Computed values

SnPbHf5B8 (space group P3m1, #156); DFT-r2SCAN; formation energy: -0.85 eV atom⁻¹
Ti4NbSe8 (space group P-3m1); DFT-r2SCAN; formation energy: -1.25 eV atom⁻¹
FeIn2CrO6 (space group R3); DFT-HSE06; formation energy: -1.79 eV atom⁻¹
Al6Ba4O13 (space group I-43m, #217); DFT-HSE06; formation energy: -3.12 eV atom⁻¹
BiPd2 (space group I4/mmm, #139); DFT-r2SCAN; formation energy: -0.23 eV atom⁻¹
Lu2Mg3O6 (space group Fddd); DFT-r2SCAN; formation energy: -3.24 eV atom⁻¹
Rb2NaLiSr4I12 (space group C2/m); r²SCAN+rVV10; formation energy: -1.77 eV atom⁻¹
VCrAlO7 (space group P-1, #2); DFT-r2SCAN; formation energy: -2.41 eV atom⁻¹
GaCu3Mg2 (space group P4132, #213); DFT-r2SCAN; formation energy: -0.23 eV atom⁻¹
BeLaB5 (space group P4mm, #99); r²SCAN+rVV10; formation energy: -0.43 eV atom⁻¹
orthorhombic germanium monosulfide (space group Pnma, #62); DFT-r2SCAN; formation energy: -0.26 eV atom⁻¹; vs experimental value: formation enthalpy -69 kJ/mol (orthorhombic)
Hf3Th2 (space group Cmcm, #63); DFT-r2SCAN; formation energy: 0.09 eV atom⁻¹
orthorhombic platinum silicide (space group Pnma, #62); DFT-r2SCAN; formation energy: -0.69 eV atom⁻¹; vs experimental value: formation enthalpy -120 kJ/mol (298.15 K)
Fe3Ga2Te2 (space group R-3m), no spin; DFT-r2SCAN; formation energy: 0.26 eV atom⁻¹
Rh31OsGe16 (space group Pm, #6); DFT-r2SCAN; formation energy: -0.40 eV atom⁻¹
PdScLa (space group Amm2, #38); DFT-r2SCAN; formation energy: -0.53 eV atom⁻¹